Ta2MoN3 (space group Pmc21), (010) surface, 8.9 Å film by HISS -> calculated VBM–CBM gap 0.00 eV
tetragonal ordered TlAl₀.₅Ga₀.₅Se₂ (space group #121) by MS0 -> V/N 27.0 Å³/atom
tetragonal CoYSi (space group #129), Sc_Y center, substituted fraction x = 1/8 by MACE-MPA-0 (machine-learned potential) -> substitutional energy 0.04 eV
triclinic Y₄CTe₂ (space group #2), Si_C center, substituted fraction x = 1/5 by BEEF-vdW -> mean density of states in a window of roughly ±0.4 eV centred on E_F 0.662 states/eV per atom
Ca2Al3Se6 (space group C2/m) by SG4 -> V/N 22.5 Å³/atom
monoclinic InSn₂SbTe₅ (space group #4) by HSE06 (remark: doubtful: the k-points may have missed a band edge, or a crossing of bands) -> directional harmonic mean hole mass ⟨1/m_h*⟩⁻¹ 0.401 m0
orthorhombic Sc₂Se₃ (space group #70) by r2SCAN -> lattice parameter a 7.737 Å, b lattice parameter 10.89 Å, cell length c 23.10 Å [expt.: a = 7.668, b = 10.846 Å (diffraction cell quoted from ICSD 651804, on the paper's own axes)]
tetragonal WTaSi₄ (space group #123), (110) slab, 9.1 Å thick layer by r2SCAN+SOC -> surface energy σ 2.38 J m-2
tetragonal Pt₂CoCr (space group #139) by optPBE-vdW (remark: not the ground state) -> ΔH_f -0.13 eV per atom
orthorhombic perovskite InYO₃, Ag_In center, substituted fraction x = 1/8 by DD-PBE0 -> calculated widest band gap in the vicinity of the Fermi level 2.712 eV, calculated energy gap between occupied and unoccupied states 2.712 eV [expt.: undoped InYO3 (P63cm): band gap 3.8 eV (powder, diffuse reflectance edge)]
trigonal IrMgRbCl₆ (space group #149), neutral Fᵢ center, 27-atom supercell, referenced to the pure elements by HSE06 (remark: doubtful: it includes the strain energy of another functional's geometry) -> defect formation enthalpy ΔH_f -0.70 eV
Mg3Ni2In2 (space group R-3m), (11-20) surface, 11.2 Å film by PBEsol -> mean density of states in a window of roughly ±0.2 eV centred on E_F 0.447 states/eV per atom